First-principles data

Formula	Space group	Case	measured	Theory	Remark	Result
CeZr	No. 166	biaxial ε_∥ = +1%, (0001) plane	-	revTPSS	-	density of states within about 0.2 eV of the Fermi energy 2.238 states/eV per atom; mean Fermi velocity ⟨v_F⟩ 2.818 10⁵ m/s
ScGaAl2N4	No. 111	biaxial ε_∥ = -0.8%, (001) plane	-	PBEsol	-	unit cell dimension a 4.475 Å; c 4.608 Å; D_calc 4.043 g/cm3; average nearest-neighbor distance 1.933 Å; shortest center-to-vertex distance in the N coordination polyhedron 1.908 Å; maximum first-shell bond length around nitrogen 2.048 Å
Tl2In2IClBr2	No. 99	-	-	PBE0	-	calculated band gap E_g 2.82 eV
TaRhS4	-	sheet	-	HSE06	-	conduction band minimum below the vacuum level 5.45 eV
SnGe	No. 44	biaxial ε_∥ = -1%, (010) plane	-	PBE	-	volume 29.8 Å³/atom
AlScN2	No. 156	-	-	r²SCAN+rVV10	doubtful: it includes the strain energy of another functional's geometry	ΔH_f -1.84 eV atom⁻¹
chalcopyrite CuGaSe2	-	-	highest zone-centre phonon 257 cm⁻¹ (polarised infrared reflectivity)	PBE	without LO-TO splitting	highest phonon wavenumber at q = 0 (without LO–TO splitting) 230 cm^-1
L12 AgPt3	Pm-3m	-	-	EAM (force field)	-	Hill-averaged shear modulus G_H 64.89 GPa; Young's modulus (Voigt–Reuss–Hill average) 179.6 GPa; elastic tensor component C11 316.7 GPa; elastic tensor component C12 228.3 GPa; elastic tensor component C44 83.93 GPa